Calculated properties

| compound | space group | theory | volume [Å^3/atom] | experiment |
|---|---|---|---|---|
| Ba2LaTaO6 | C2/m | r²SCANh | 16.1 | - |
| CdGeSeBr2 | #36 | r²SCAN+rVV10 | 27.4 | - |
| molybdenum beryllium boride MoBeB2 | #166 | PBE | 8.5 | - |
| chromium plutonium oxide CrPuO6 | #84 | r²SCAN+U | 18.4 | - |
| Nb2AsN | #194 | PBE | 14.3 | - |
| NaHfTaWO8 | #82 | r2SCAN | 11.4 | - |
| tantalum nickel silicide Ta2NiSi2 | #12 | r2SCAN | 14.0 | - |
| IrAsTe | #29 | r2SCAN | 19.9 | - |
| nickel oxide Ni3O4 | #65 | r²SCANh | 9.8 | - |
| barium uranium nitride BaUN2 | #194 | PBE | 17.9 | - |
| ordered Cs0.75Li0.25Sn | #59 | PBE | 45.8 | - |
| copper gallium iodide CuGaI4 | #7 | r²SCAN+rVV10 | 35.3 | CuGaI4 (I-4): volume = 35.91 Å³/atom (diffraction) |